First-principles data

ordered Sn$_{0.25}$Ge$_{0.25}$Si$_{0.5}$O$_{2}$ in Immm ([100] axis strained uniaxially by -2%) was studied in DFT (PBEsol), where its mean atomic volume equals 9 A^3/atom.
Cd$_{2}$PbS$_{3}$ in Cc ([010] axis strained uniaxially by -1.2%) was studied in DFT (PBE), where its calculated E$_{gap}$ equals 1.9 eV.
Within DFT (PBEsol), CdCoFeCr in F-43m is found to have a formation enthalpy of 0.5 eV per atom.
Ru$_{3}$TiO$_{8}$ in C2/m ([001] axis strained uniaxially by -2%) was studied in optB88-vdW, where its calculated E$_{gap}$ equals 0.0 eV.
Within DFT-LDA, ordered InTe$_{0.5}$Se$_{0.25}$S$_{0.25}$ in P3m1 (ε$_{biax}$ = -3% in the (0001) plane) is found to have a mean atomic volume of 29 A^3/atom.
ScSbNi$_{2}$O$_{6}$ in R3 was studied in PBE+U, where its lattice parameter a equals 5.225 Å and its c equals 14.19 Å. When ScSbNi2O6 (R3) is measured, a = 5.168, c = 14.012 Å (trigonal corundum-related Ni3TeO6 type, 295 K, hexagonal setting, X-ray powder diffraction).
fluorite-type cobalt disilicide in Fm-3m (ε$_{biax}$ = -1% in the (111) plane) was studied in SevenNet-l3i5 (machine-learned potential) (remark: without LO-TO splitting), where its top zone-centre optical mode equals 308 cm^-1.
Within DFT (PBE), Al$_{2}$GaAs$_{2}$P in Cm is found to have a distance from arsenic to the closest atom in its first coordination shell of 2.468 Å and a maximum distance from As to its first-shell neighbors of 2.487 Å.
A freestanding sheet of CdSnSSe (+0.8% in-plane biaxial strain) was studied in DFT (PBEsol), where its nearest-neighbor distance averaged over all atoms equals 2.555 Å, its z$_{max}$ − z$_{min}$ of the atomic positions equals 2.698 Å, its distance from cadmium to the closest atom in its first coordination shell equals 2.489 Å and its maximum distance from Cd to its first-shell neighbors equals 2.594 Å.
rock-salt strontium sulfide was studied in GW (G0W0 from PBE), where its calculated E$_{gap}$ equals 4.0 eV. In experiments on it, the band gap is 4.1 eV.
Within WC, TaTiCSi in R3m (remark: doubtful: it includes the strain energy of another functional's geometry) is found to have a formation enthalpy of -0.7 eV per atom.
Within PW91, a sheet of Hf3NbSe8 is found to have a DOS within ~0.2 eV of E$_{F}$ of 0.369 states/eV per atom.